Simulation summary

We ran PET-OMat-S (machine-learned potential) on VMnAs (P4/nmm) (biaxial ε∥ = +1.5%, (100) plane) and found that its volume is 14.4 Å³/atom. As measured, unstrained VMnAs (P4/nmm) has a volume of 14.97 Å³/atom (diffraction).

We ran PET-OMat-S (machine-learned potential) on ordered CdS0.5Se0.5 (P4/mmm) and found that its volume is 22.3 Å³/atom.

We ran PET-MAD-S 1.6 (machine-learned potential) on Fe2Co (R32) (biaxial ε∥ = -0.75%, (0001) plane) and found that its volume is 9.7 Å³/atom.

We ran DFT-PBEsol on BaSr2Ti3O9 (P4/mmm) and found that its volume is 12.1 Å³/atom.

We ran SevenNet-0 (machine-learned potential) on Ag2VNbO6 (Fm-3m) and found that its volume is 12.1 Å³/atom.

We ran SevenNet-l3i5 (machine-learned potential) on Sr2SnNbO6 (P4/mmm) and found that its volume is 13.9 Å³/atom.

We ran SevenNet-0 (machine-learned potential) on nickeline (NiAs) (P63/mmc) and found that its volume is 14.4 Å³/atom. In experiments on NiAs (P63/mmc), the volume is 14.07 Å³/atom (diffraction).

When SnGe (F-43m) is calculated with DFT-PBEsol, the volume is 28.5 Å³/atom.

We ran DFT-PBE on Mn3SnN (R-3m) (biaxial ε∥ = +1%, (0001) plane) and found that its volume is 12.8 Å³/atom.

We ran DFT (LDA) on ZnO (P4_2/mmc) and found that its volume is 11.5 Å³/atom. When ZnO (P63mc) is measured, the volume is 11.90 Å³/atom (293 K, diffraction).

When ScLuO3 (I4/mcm) is calculated with DFT-PBE, the volume is 13.5 Å³/atom.

We ran SevenNet-0 (machine-learned potential) on TaO2Br (P4/mmm) and found that its volume is 19.7 Å³/atom.

When AuAlCl4 (R-3m) is calculated with DFT (LDA), the volume is 19.8 Å³/atom.

We ran DFT-PBEsol on KLaZr2O6 (Amm2) and found that its volume is 13.9 Å³/atom.

We ran PBE+D3 on RbInCu2O4 (Amm2) and found that its volume is 14.5 Å³/atom.

We ran DFT-PBEsol on MnCu3 (Cmmm) (+1.5% uniaxial strain along [010]) (remark: not the ground state) and found that its volume is 12.0 Å³/atom.